First-principles data

HSE06+D3 predicts that K4H3Cl [Pm-3m] has a volume of 25 Å^3/atom. r2SCAN+rVV10 predicts that monoclinic CsP2 [P2_1/m] (NSP calculation) has a volume of 36 Å^3/atom. r2SCAN, for the best-conducting or the mean polarisation predicts that cubic Y2PtCu [Fm-3m] has an energy of the first plasmon for the polarisation of highest conductivity or averaged over polarisations of 10.77 eV. DFT-r2SCAN predicts that CsNaO [P21/c] has a pressure derivative of the average refractive index (dn/dP) of 11.11 10⁻³ per GPa, a maximum stress-optic constant C of 37.3 per TPa, a maximum M_2 (longitudinal acoustic mode) of 15.93 10⁻¹⁵ s³/kg and a maximum Brillouin figure of merit n⁷p²/(ρv) of 106.5 10⁻⁹ m² s/kg. r2SCAN, for the best-conducting or the mean polarisation gives orthorhombic ScMg2Ga2Al5 [Cmmm] (remark: above a zero of ε1 at 1.78 eV that is too damped to count) an energy of the first plasmon for the polarisation of highest conductivity or averaged over polarisations of 14.68 eV. r2SCAN+rVV10 predicts that orthorhombic RbB2F7 [Imm2] (remark: without LO-TO splitting) has a highest Γ-point phonon frequency of 1235 cm⁻¹. r2SCAN+D4 predicts that tetragonal GeSeF2 [I-4m2] has a net magnetization of 0.0 μB/atom. DFT-HSE06 predicts that tetragonal LaBi2O4I [P4/mmm] has a computed minimum vertical gap between the valence and conduction bands of 2.42 eV. r2SCAN+rVV10 gives CdSiAs2 [P-4m2] a volume of 24 Å^3/atom. PBEsol, for the best-conducting or the mean polarisation gives orthorhombic MgZrSi [Pnma] (wavelength: 633, thickness: 10) an energy of the first plasmon for the polarisation of highest conductivity or averaged over polarisations of 15.82 eV. r2SCAN+rVV10 with independent particles and HSE06's gap, at long wavelengths predicts that orthorhombic CuGaO2 [Pna2_1] has a Δn(ω→0) in the IPA of 0.107 and a n(0) (IPA) of 2.25. DFT-r2SCAN predicts that trigonal Lu2S [P-3m1] (remark: the magnetic order is undecided) has a net magnetization of 0.2 μB/atom. DFT-HSE06 gives BiPO4 [I41/amd] a computed electronic band gap of 5.9 eV. Experimentally, BiPO4 (phase not stated) has an optical gap of 4.2 eV (Tauc-type extrapolation, hydrothermal powder, UV-Vis diffuse reflectance). DFT-r2SCAN gives orthorhombic YGe3 [Cmcm] a crystallographic density D_x of 6.16 g/cm3, a decomposition energy (negative if stable) of 43 meV/atom, an E_coh per atom of 4.41 eV/atom and an electronic density of states at the Fermi level N(E_F) of 0.30 per eV per atom. PBEsol, at 300 K with vibrations predicts that orthorhombic Ba2Cu3P4 [Ibam] has a vibrationally corrected PBEsol equilibrium volume at 300 K of 19.40 Å^3/atom. DFT-r2SCAN gives cubic LiZrNi2 [Fm-3m] a solar absorption efficiency of a flat surface of 39 %, a localised surface plasmon Q factor (−ε_1/ε_2) for 350 nm light of 0.19, a reflectance R at λ = 350 nm of 49 %, a daylight transmittance at a film thickness of 10 nm of 30 %, a reflectance difference between polarizations at 350 nm of 0 points and a second-highest principal plasma energy divided by the highest of 1. DFT-PBEsol predicts that cubic HfRh2Cd [Fm-3m] has a volume of 16 Å^3/atom. DFT-HSE06 predicts that hexagonal SrO [P6_3/mmc] has a computed electronic band gap of 4.7 eV. Experimentally, SrO (Fm-3m) has a band gap of 5.7 eV. DFT-r2SCAN gives CsLa2CuSe4 [Cmcm] a net magnetization of 0.0 μB/atom. DFT-r2SCAN gives Tc3C [R-3m] a volume of 12 Å^3/atom. r2SCAN with independent particles and HSE06's gap predicts that majindeite (Mg2Mo3O8) has an electronic contribution to the relative permittivity at the independent-particle level of 6.23, an Abbe's number of 9.5, a polarization anisotropy of the absorption onset of 0.18 eV, a photovoltaic efficiency limit for an absorber thickness of 500 nm of 4.8 % and an absorption coefficient at 589 nm of 0.00 per μm. DFT-r2SCAN gives orthorhombic NaLiPd [Pnma] a computed electronic band gap of 0.0 eV. r2SCAN+D4 predicts that hexagonal LuHS [P-6m2] has a Fröhlich coupling constant for electrons of 0.52, a large electron polaron binding energy of 30.4 meV, a hole Fröhlich coupling constant α of 0.48, a hole Fröhlich polaron binding energy E_pol of 27.8 meV, an ε_static (polaron model input) of 13.3 and a mean longitudinal optical phonon energy ħω_LO of 59 meV. GW (G0W0 from r2SCAN) predicts that spinel MgRh2O4 has a computed electronic band gap of 2.9 eV.